With GGA-PBEsol, we obtain for MgCd6S7 (space group R3m) a volume of 24 Å³/atom.
With HSE, we obtain for PdIn5 (space group P4/mmm, #123) (under uniaxial strain of +0.75% in the [110] direction) a volume of 25 Å³/atom.
Calculations on VMo8 (space group I4/mmm, #139) with GGA-PBEsol yield a volume of 15 Å³/atom.
Calculations on ZrTiO4 (space group Pmmm, #47) (under uniaxial strain of -1.2% in the [010] direction) with rigid-ion Morse (force field) yield a volume of 12 Å³/atom.
Calculations on AuNiSn (space group P-62m) with GGA-PBEsol yield a volume of 16 Å³/atom.
With GGA-PBEsol, we obtain for Ni2PtAl3 (space group P3m1, #156) a volume of 13 Å³/atom.
Measurements on unstrained HgTe (F-43m) find a volume of 33.85 Å³/atom (diffraction). With Stillinger-Weber (force field), we obtain for HgTe (space group F-43m, #216) (ε_biax = -3% in the (110) plane) a volume of 33 Å³/atom.
Calculations on ZrS3 (space group P21/m, #11) (under uniaxial strain of -0.75% in the [001] direction) with GFN1-xTB (tight binding) (remark: doubtful: it relaxed to a cell whose proportions differ from the given one's by over 8%) yield a volume of 19 Å³/atom.
With PET-OMat-S (machine-learned potential), we obtain for Co7Pt (space group Fm-3m, #225) (ε_biax = +1% in the (001) plane) a volume of 12 Å³/atom.
In the lab, unstrained NbCo2 (Fd-3m) shows a volume of 12.95 Å³/atom (diffraction). With r²SCAN, we obtain for C15 NbCo2 (space group Fd-3m) (-2.4% uniaxial strain along [111]) a volume of 12 Å³/atom.
As measured, unstrained SrCuSF (P4/nmm) has a volume of 16.94 Å³/atom (diffraction). Calculations on SrCuSF (space group P4/nmm, #129) (under uniaxial strain of -2.4% in the [001] direction) with PET-MAD-S 1.6 (machine-learned potential) yield a volume of 17 Å³/atom.
Calculations on ZnAl2SiN4 (space group Pm, #6) with MACE-MPA-0+D3(BJ) (machine-learned potential) yield a volume of 11 Å³/atom.